Calculated properties

iron monoaluminide (space group Pm-3m) | r²SCAN | net moment: 0.4 μB/atom
O$_4$Pb$_2$Ti (space group I4/mmm) | HSE | volume: 14 Å³/atom
AsPt$_5$Sc (space group P4/mmm) | GGA-PBEsol | volume: 16 Å³/atom
Hf6HgBi2 (space group P-62m), on the lattice of Hf6ZnBi2 | HSE | calculated band gap: 0.0 eV
GaInS$_2$Se (space group Cm) | r²SCAN | lattice constant a: 13.08 Å | lattice constant b: 3.824 Å | lattice constant c: 5.555 Å | density: 4.323 g/cm³ | mean distance to the nearest neighbour: 2.364 Å | β of the conventional cell: 115.1 °
CrRh5 (space group P4/mmm), -1.2% uniaxial strain along [100] | r²SCAN | volume: 13 Å³/atom
L21-AlNi$_2$Ti | RPA@PBEsol (remark: doubtful: it includes the strain energy of another functional's geometry) | energy of formation: -0.6 eV/atom
MgMnSi (space group P4/nmm), +2.4% uniaxial strain along [001] | HSE | calculated band gap: 0.0 eV
Ce$_2$LiO$_6$Os (space group P2$_1$/c) | SevenNet-0 (machine-learned potential) | volume: 12 Å³/atom
BrF$_2$I$_3$K$_2$ (space group I4mm) | PET-MAD-S 1.6 (machine-learned potential) | energy of formation: -1.5 eV/atom
Ge$_2$HfO$_8$Ti (space group I-4), +1.6% biaxial strain parallel to (001), zero out-of-plane strain | HSE | onset of strong absorption (10 per μm): 4.220 eV | reflectance at 589 nm: 14.00 % | refractive index at 589 nm: 2.196 | extinction coefficient at 589 nm: 0.000 | refractive index at 193 nm: 2.423 | extinction coefficient at 193 nm: 0.921
Mg3HfTi2Ag6 (space group Cmmm), -2% uniaxial strain along [100] | MS-PBEl | density of states within about 0.4 eV of the Fermi level: 0.578 states/eV per atom | spin polarisation near the Fermi level: 16.84 % | largest spin moment on one atom: 1.012 μB
PtTi$_2$Zr (space group Ama2), at the lattice parameters of Ti$_2$VPt | GGA-PBEsol | calculated band gap: 0.0 eV
Pb$_7$S$_5$Se$_2$ (space group C2/m), +1.5% equibiaxial strain in (001) | GGA-PBEsol | volume: 27 Å³/atom
C$_2$H$_6$Cd (space group P2$_1$/c) | DD-RSH-CAM | calculated band gap: 6.2 eV
tungsten pentoxide (space group C2/c), -3% biaxial strain parallel to (001), zero out-of-plane strain | r2SCAN+SOC | calculated band gap: 0.0 eV
infinite-layer NiO$_2$Pr | GGA-PBEsol | density: 8.129 g/cm³ | mean distance to the nearest neighbour: 2.067 Å | lattice constant a: 3.845 Å | lattice constant c: 3.200 Å | mean distance from the Pr site to its 8 nearest neighbours: 2.501 Å; vs expt.: a = 3.94, c = 3.284 Å (infinite-layer tetragonal, 300 K, powder XRD)
Ca3HgO (space group Pm-3m) | r2SCAN-L | density of states within about 0.2 eV of the Fermi level: 0.572 states/eV per atom
zinc-blende aluminum arsenide (space group F-43m) | r²SCAN | hole mass (harmonic mean over directions): 0.266 m_e
Cl$_3$FeRb (space group Pm-3m), +0.75% uniaxial strain parallel to [001] | r²SCAN (remark: doubtful: the cell isn't fully relaxed) | volume: 24 Å³/atom
Mg$_2$Se$_3$Te$_2$Zn$_3$ (space group Cm) | r²SCAN | mean electron mass: 0.16 m_e
Co$_2$IrSi$_5$Ti (space group P3m1), -0.5% equibiaxial strain in (0001) | r²SCAN | volume: 14 Å³/atom
CsScCuF6 (space group P312) | GGA-PBEsol | volume: 18 Å³/atom
Li$_7$Rh (space group Fm-3m), applied [001]–[110] shear of +2.25% | LDA | calculated band gap: 0.0 eV
AsLiSr (space group P6$_3$/mmc) | vdW-DF-C09 | calculated band gap: 1.1 eV
TeS2 (space group P41212) | GGA-PBEsol | volume: 25 Å³/atom
Ir3Co4Ni (space group P4mm) | GGA-PBEsol | energy of formation: 0.1 eV/atom
AsCoO$_4$ (space group P2/m) | PBE0 | calculated band gap: 4.9 eV
Pb2HfNbSe6 (space group P4/mmm) | optB86b-vdW | reflectance at 589 nm: 48.44 % | refractive index at 589 nm: 2.891 | extinction coefficient at 589 nm: 2.699 | refractive index at 193 nm: 1.235 | extinction coefficient at 193 nm: 1.457
PtAgIr6 (space group P4/mmm) | optB88-vdW | density of states within about 0.2 eV of the Fermi level: 1.611 states/eV per atom
Bi$_2$Pd$_3$Se$_2$ (space group C2/m), uniaxially strained by +1.5% along [001], zero transverse strain | vdW-DF | calculated band gap: 0.0 eV; vs expt.: unstrained Bi2Pd3Se2 (C2/m): band gap = 0 eV (a metal, no gap)
Ni4Au3In3 (space group P2/m) | r²SCAN | elastic Debye temperature: 234.2 K